Q: What does PET-OMat-S (machine-learned potential) give for Hf$_2$MgNi$_9$ [No. 123]?
A: The bulk modulus K is 161 GPa.

As measured, unstrained SnSe (orthorhombic distorted rock salt, Pnma) has a density of 6.18 g/cm³ (300 K).
Task: estimate the DFT-HSE06 result for tin(II) selenide [No. 87] (-0.8% (001) biaxial strain).
Answer: lattice parameter along the a axis 11.77 angstrom, unit-cell parameter c 3.934 angstrom, theoretical density 4.822 g/cm3, mean nearest-neighbor separation 2.704 angstrom, minimum first-shell coordination distance d$_{min}$ of Se 2.704 angstrom and longest Se bond length in the first coordination shell 3.244 angstrom

Q: What does HLE17 give for Bi$_2$C$_2$GaInO$_2$ [No. 156] (at the lattice parameters of Y$_2$InGaC$_2$O$_2$) (remark: doubtful)?
A: The electron effective mass is 0.19 mₑ.

Q: What does DFT-r2SCAN give for K3Cd2F7 [I4/mmm] (on the lattice of K3Zn2F7)?
A: The median energy of optical transitions is 16.00 eV.

Task: estimate the rVV10 result for Fe2As2N3Br3 [P1] (on the lattice of Fe2P2N3Br3) (remark: doubtful).
Answer: harmonic average of the effective mass of holes over crystal directions 1.313 mₑ

Q: What does PET-MAD-S 1.6+D3(BJ) (machine-learned potential) give for AgC2N3 [Cmcm]?
A: The E$_f$ is 0.3 eV per atom.

Q: What does DFT-HSE06 give for MnS$_2$Zn [No. 156] (magnetic moments reversed on every other (10-10) plane)?
A: The magnetization M is 0.0 Bohr magnetons per atom.

Task: estimate the DFT (LDA) result for Ag$_2$Al$_3$Mo$_2$Ni [No. 99] (remark: doubtful: it includes the strain energy of another functional's geometry).
Answer: E$_f$ 0.1 eV per atom

Q: What does PET-OMat-S (machine-learned potential) give for Ag$_5$Mg$_4$Sr [No. 123]?
A: The bulk modulus K is 51 GPa.

Task: estimate the DFT-r2SCAN result for FO$_2$RbSe [No. 11] (-1.6% (001) biaxial strain) (remark: doubtful).
Answer: harmonic average of the effective mass of holes over crystal directions 3.758 mₑ

Task: estimate the rSCAN result for AgAlInSc [No. 47].
Answer: mean density of states in a window of roughly ±0.2 eV centred on E$_F$ 0.496 states/eV per atom and Fermi-surface average of v$_F$ 6.486 10⁵ m/s

Task: estimate the DFT-r2SCAN result for AsBi$_2$In$_4$N [No. 156] (at the lattice parameters of In$_4$NAsSb$_2$).
Answer: mean density of states in a window of roughly ±0.2 eV centred on E$_F$ 0.249 states/eV per atom

Task: estimate the DFT-HSE06 result for CsMg2Hg2As3 [Pmmm] (remark: doubtful: it includes the strain energy of another functional's geometry).
Answer: E$_f$ -0.5 eV per atom

Q: What does DFT-HSE06 give for B$_2$Os$_3$Y [No. 191]?
A: The cell volume per atom is 13 Å³/atom.

Task: estimate the DFT-r2SCAN result for Hg2Cd3S3Te2 [R3m].
Answer: bulk modulus K 49 GPa

Task: estimate the MACE-MPA-0 (machine-learned potential) result for Hf$_2$MoN$_6$Nb$_3$ [No. 38] (-2% (001) biaxial strain).
Answer: energy difference ΔE with respect to the unstrained lattice 15.03 meV/atom and average of the two in-plane principal stresses (tension taken as positive) -10.75 GPa

Task: estimate the DFT-PBEsol result for ordered Ga$_{0.5}$Al$_{0.5}$Sb [No. 8].
Answer: E$_f$ -0.1 eV per atom

Measurements on ZrTe5 (orthorhombic Cmcm) find a = 3.98, b = 14.5, c = 13.72 Å (earlier experimental structure determination, on the paper's own axes). Measurements on unstrained ZrTe5 (Cmcm) find a density of 6.079 g/cm³ (298 K, pycnometry).
Task: estimate the r2SCAN+D3(BJ) result for zirconium pentatelluride [No. 63] (-3% (001) biaxial strain).
Answer: lattice parameter along the a axis 3.896 angstrom, cell length b 14.30 angstrom, unit-cell parameter c 13.88 angstrom, theoretical density 6.265 g/cm3, mean nearest-neighbor separation 2.871 angstrom and minimum first-shell coordination distance d$_{min}$ of Te 2.763 angstrom

Q: What does DFT (LDA) give for C$_7$H$_3$IN$_4$ [No. 4] (under 4.5 GPa)?
A: The computed lowest direct bandgap is 1.980 eV.

Q: What does DFT-r2SCAN give for C$_5$NbSi$_3$Ti [No. 156] (+0.5% axial strain in the [0001] direction)?
A: The mean density of states in a window of roughly ±0.2 eV centred on E$_F$ is 0.291 states/eV per atom, the energy difference ΔE with respect to the unstrained lattice is 0.269 meV/atom and the longitudinal stress in uniaxial tension (+) or compression (−) is 1.743 GPa.

Q: What does DFT-HSE06 give for Pb4SSe2Te [C2/m] (-1.5% biaxial strain in the (001) plane)?
A: The computed lowest direct bandgap is 0.721 eV.

Q: What does DFT-PBEsol give for RuTa$_3$ [No. 223]?
A: The ν$_H$ is 0.321, the longitudinal acoustic velocity (polycrystalline average) is 4.889 km/s, the transverse sound velocity v$_t$ of the polycrystalline aggregate is 2.512 km/s and the elastic Debye temperature θ$_D$ is 327.9 K.

Task: estimate the DFT-r2SCAN result for K2AuCuSe2 [C2/m].
Answer: bulk modulus K 19 GPa

Q: What does DFT-PBEsol give for zirconium(IV) telluride [No. 122]?
A: The cell volume per atom is 37 Å³/atom.